[r2SCAN+U] tetragonal O3SrV [P4/mbm]: largest atomic moment = 0.74 μB, magnetisation = 0.00 T, lead of parallel spins over the best other order = -31 meV per magnetic atom
[HSE] Ni16Ti7SbO32 [P-43m] (remark: the magnetic order is undecided): largest atomic moment = 1.71 μB, magnetisation = 0.62 T, lead of parallel spins over the best other order = 1 meV per magnetic atom
[r²SCAN] orthorhombic HTe3Th2 [Ibam] (remark: the magnetic order is undecided): largest atomic moment = 0.16 μB, magnetisation = 0.07 T, size of the spin polarisation at Fermi level = 94 %
[r²SCAN] triclinic La2MgMoO6 [P-1]: largest atomic moment = 0.99 μB, magnetisation = 0.00 T, lead of parallel spins over the best other order = -9 meV per magnetic atom
[r2SCAN+rVV10] orthorhombic O3VY [Pnma] (remark: the magnetic order is undecided): largest atomic moment = 1.50 μB; vs measured: ordered moment 1.72 μB (low-temperature perovskite phase (below 75 K), single crystal, for V, neutron diffraction magnetic refinement)
[r²SCAN] cubic SmZn [Pm-3m] (remark: 4f moments left out; the magnetic order is undecided): largest atomic moment = 0.08 μB, magnetisation = 0.05 T, size of the spin polarisation at Fermi level = 10 %, lead of parallel spins over the best other order = 0.0 meV per magnetic atom; vs measured: saturation moment per atom 0.0275 μB (spontaneous magnetization, magnetic measurements)
[r²SCAN] triclinic IrMnY [P1]: largest atomic moment = 3.61 μB, magnetisation = 0.01 T, size of the spin polarisation at Fermi level = 13 %, lead of parallel spins over the best other order = -127.6 meV per magnetic atom
[r²SCAN] cubic Hf3O32Sr24Tc [Pm-3m] (remark: the magnetic order is undecided): largest atomic moment = 1.81 μB, magnetisation = 0.03 T, lead of parallel spins over the best other order = 0.0 meV per magnetic atom
[r²SCAN] tetragonal CuIn31O32 [I4mm] (remark: the magnetic order is undecided): largest atomic moment = 0.69 μB, magnetisation = 0.02 T, lead of parallel spins over the best other order = -1 meV per magnetic atom
[r2SCAN+rVV10] monoclinic Ni3Te2 [P21/m]: largest atomic moment = 0.16 μB, magnetisation = 0.04 T, size of the spin polarisation at Fermi level = 24 %
[r²SCAN] hexagonal LuNi5 [P6/mmm]: largest atomic moment = 0.52 μB, magnetisation = 0.29 T, size of the spin polarisation at Fermi level = 52 %, lead of parallel spins over the best other order = 26 meV per magnetic atom
[r²SCAN] rhombohedral Cr4V3 [R3m]: largest atomic moment = 2.17 μB, magnetisation = 0.00 T, size of the spin polarisation at Fermi level = 34 %, lead of parallel spins over the best other order = -47 meV per magnetic atom
[r2SCAN+rVV10] monoclinic Se4TiV [P2/m]: largest atomic moment = 1.32 μB, magnetisation = 0.11 T, size of the spin polarisation at Fermi level = 59 %, lead of parallel spins over the best other order = 5 meV per magnetic atom
[r²SCAN] tetragonal FePd2 [I4/mmm]: largest atomic moment = 3.35 μB, magnetisation = 1.07 T, size of the spin polarisation at Fermi level = 59 %, lead of parallel spins over the best other order = 24 meV per magnetic atom
[r²SCAN] tetragonal Co5Fe2Si [P4/mmm]: largest atomic moment = 3.04 μB, magnetisation = 1.89 T, size of the spin polarisation at Fermi level = 58 %, lead of parallel spins over the best other order = 127 meV per magnetic atom
[r²SCAN] FeCo2 [P4/mmm]: largest atomic moment = 3.01 μB, magnetisation = 2.30 T, size of the spin polarisation at Fermi level = 62 %, lead of parallel spins over the best other order = 219 meV per magnetic atom
[r2SCAN0] monoclinic CuMg15O32Si8 [C2/m] (remark: the magnetic order is undecided): largest atomic moment = 0.81 μB, magnetisation = 0.02 T
[r²SCAN] monoclinic Co2Fe8Ge [C2/m]: largest atomic moment = 2.90 μB, magnetisation = 2.21 T, size of the spin polarisation at Fermi level = 38 %, lead of parallel spins over the best other order = 117 meV per magnetic atom
[r²SCAN] Ti7TcO8(SO4)8 [P1]: largest atomic moment = 1.42 μB, magnetisation = 0.00 T, lead of parallel spins over the best other order = -3 meV per magnetic atom
[r²SCAN] hcp Ho [P63/mmc] (remark: 4f moments left out; the magnetic order is undecided): largest atomic moment = 0.34 μB, magnetisation = 0.22 T, size of the spin polarisation at Fermi level = 1 %, lead of parallel spins over the best other order = 4 meV per magnetic atom; vs measured: ordered moment 9.7 μB (for Ho, approximate, conical structure, neutron diffraction), saturation magnetisation 3.87 T
[r²SCAN] V2SiO5 [I41/amd]: largest atomic moment = 1.43 μB, magnetisation = 0.00 T, lead of parallel spins over the best other order = -73 meV per magnetic atom
[r2SCAN+U] rhombohedral Mo31O48Te [R3] (remark: the magnetic order is undecided): largest atomic moment = 1.77 μB, magnetisation = 0.05 T, lead of parallel spins over the best other order = -190 meV per magnetic atom
[r2SCAN+rVV10] trigonal BaCoO2 [P3121]: largest atomic moment = 2.20 μB, magnetisation = 0.00 T, lead of parallel spins over the best other order = -129 meV per magnetic atom
[r2SCANh] monoclinic Cu16NbS32Sn7Zn8 [Cm] (remark: the magnetic order is undecided): largest atomic moment = 0.58 μB, magnetisation = 0.01 T
[r²SCAN] MnFeB2 [P21/m]: largest atomic moment = 2.17 μB, magnetisation = 1.48 T, size of the spin polarisation at Fermi level = 17 %, lead of parallel spins over the best other order = 59 meV per magnetic atom; vs measured: MnFeB2 (alloy, Pnma): saturation moment per atom 0.6816 μB (magnetometry)
[r2SCAN+rVV10] rhombohedral BSc4Se3 [R-3m] (remark: the magnetic order is undecided): largest atomic moment = 0.06 μB, magnetisation = 0.01 T, size of the spin polarisation at Fermi level = 31 %, lead of parallel spins over the best other order = 1 meV per magnetic atom
[r²SCAN] monoclinic LiNb7O12 [P21/c]: largest atomic moment = 0.14 μB, magnetisation = 0.00 T
[GGA-PBEsol] orthorhombic Ca5Ga2N4 [Cmce] (remark: the magnetic order is undecided): largest atomic moment = 0.04 μB, magnetisation = 0.04 T, size of the spin polarisation at Fermi level = 65 %
[r2SCAN+U] triclinic Li16Mn7NbO48Te8 [P1]: largest atomic moment = 3.28 μB, magnetisation = 0.33 T, lead of parallel spins over the best other order = 2 meV per magnetic atom
[r²SCAN] orthorhombic Fe13Zn3 [Amm2]: largest atomic moment = 2.87 μB, magnetisation = 2.06 T, size of the spin polarisation at Fermi level = 50 %, lead of parallel spins over the best other order = 87 meV per magnetic atom
[r²SCAN] monoclinic AlCa7Ir16O48 [Cm] (remark: the magnetic order is undecided): largest atomic moment = 0.72 μB, magnetisation = 0.01 T, lead of parallel spins over the best other order = -42 meV per magnetic atom
[r²SCAN] Gd3CoGe2 [Pnma]: largest atomic moment = 7.21 μB, magnetisation = 1.78 T, size of the spin polarisation at Fermi level = 82 %